With PET-OMat-S (machine-learned potential), we obtain for CsCl-type ruthenium aluminide (under +1.5% shear between [110] and [001]) (remark: without LO-TO splitting) a maximum zone-center phonon frequency (no LO-TO splitting) of 316 cm⁻¹. With PBEsol, we obtain for YGaN2 (P-4m2) a static relative permittivity of 13.6. Measurements on Mg2Si0.5Sn0.5 (alloy, Fm-3m) find a Debye temperature of 262 K (polycrystal, calorimetric, Sb-doped; from T3 term counting one oscillator per formula unit, low-temperature heat capacity). Calculations on tetragonal SnMg4Si (P4/mmm) with PBEsol yield a polycrystalline shear wave velocity of 3.409 km/s and an elastic-constant Debye temperature TD of 393.7 K. With PET-OMat-S (machine-learned potential), we obtain for tetragonal ZnPbS2 (P-4m2) an average volume per atom of 27.2 Å³ per atom. With r²SCAN, we obtain for MgCd2Te3 (I-4m2) a CBM effective mass of 0.13 m0. Calculations on tetragonal NbTaN2 (P4/mmm) with LDA (remark: doubtful) yield an average Fermi velocity of 8.449 10⁵ m/s. Measurements on unstrained SrTe (Fm-3m) find a smallest direct gap of 3.6 eV (optical spectroscopy). Calculations on NaCl-type strontium telluride (biaxially strained by +1.6% in the (001) plane, cell otherwise fixed) with HSE06@PBE yield a calculated electronic band gap of 2.48 eV. With PBEsol, we obtain for trigonal TaHf2C2N (P-3m1) a second-order elastic constant C33 of 516.4 GPa, a second-order elastic constant C44 of 228.0 GPa, an orientationally averaged unscreened plasma frequency of 5.860 eV, an unscreened plasma energy in the basal plane of 6.327 eV, a Drude plasma frequency for light polarized along c of 4.791 eV and a ⟨ρλ⟩ (orientational average) of 11.63 10⁻¹⁶ Ω m². With PBEsol, we obtain for TiTaC2 (R-3m) a calculated density of 10.03 g/cc, a nearest-neighbor distance averaged over all atoms of 2.181 Å, an a-axis length of 3.097 Å, a unit cell dimension c of 15.12 Å and a ⟨dNN⟩ (Ti site, 6-fold coordination) of 2.174 Å. With GW (G₀W₀@PBE), we obtain for antifluorite lithium sulphide (Fm-3m) (biaxially strained by +3% in the (110) plane, cell otherwise fixed) a calculated minimum vertical band gap of 5.689 eV. When Ag (Fm-3m) is measured, the volume is 17.05 Å³/atom (293 K, diffraction). Calculations on Ag (Fm-3m) with PBEsol yield an average volume per atom of 16.7 Å³ per atom. Calculations on cubic CdY (Pm-3m) with PBEsol yield a K0 of 64 GPa. With WC, we obtain for cubic perovskite cesium cadmium fluoride an average volume per atom of 17.4 Å³ per atom. Calculations on CsNa3Cl4 (Pm-3m) with PBEsol yield a calculated density of 2.430 g/cc, a nearest-neighbor distance averaged over all atoms of 3.085 Å, an a-axis length of 6.170 Å, an average bond length from Na to its 6 closest atoms of 3.085 Å and an average bond length from Cs to its 6 closest atoms of 3.085 Å. Calculations on TiAlCu2 (P4mm) with MACE-MPA-0 (machine-learned potential) yield a shear modulus (VRH average) of 51.41 GPa, a Hill-averaged Young's modulus of 135.9 GPa, a second-order elastic constant C11 of 157.3 GPa, a second-order elastic constant C12 of 106.0 GPa, a second-order elastic constant C13 of 115.0 GPa and a second-order elastic constant C33 of 156.5 GPa. Calculations on trigonal NbTaSi (P3m1) with MACE-MPA-0 (machine-learned potential) yield a formation energy of -0.02 eV/atom.